Computed values

r²SCAN gives U9B2N9 (No. 12) a net spin moment of 0.00 μB/atom.
Experimentally, BiOCl (P4/nmm) has a volume of 18.52 Å³/atom (diffraction). HSE06 gives bismoclite (BiOCl) a volume of 19.9 Å³/atom.
r2SCAN+rVV10 predicts that Tl3BiTe3 (No. 9) has a net spin moment of 0.00 μB/atom.
r²SCAN predicts that IrPtAl2 (P4/mmm) has a crystallographic density Dx of 13.18 g/cm3, an energy above the convex hull of competing phases of 72 meV per atom, a cohesive energy of the solid of 6.00 eV/atom and an electronic density of states at the Fermi level N(EF) of 0.18 per eV per atom.
r2SCAN+rVV10 gives K2PdF4 (No. 12) a calculated band gap Eg of 2.51 eV.
r²SCAN gives MnAlSi (No. 43) a crystallographic density Dx of 4.93 g/cm3, an energy above the convex hull of competing phases of 61 meV per atom and a cohesive energy of the solid of 4.09 eV/atom.
r²SCAN gives K4Tc2NCl9 (No. 123) a formation energy of -1.60 eV/atom.
PBE predicts that Hf3Ta2Ir3 (No. 193) has a formation energy of -0.73 eV/atom.
r²SCAN predicts that Pa3ZrS4 (No. 221) has a bulk elastic modulus of 144 GPa.
r²SCAN predicts that LiPtAs (P213) has a formation energy of -0.53 eV/atom.
r2SCAN+D4 gives Lu2BiS3Cl3 (No. 59) a formation energy of -1.89 eV/atom.
r²SCAN gives NaMnVO4 (Cmcm) a net spin moment of 0.00 μB/atom.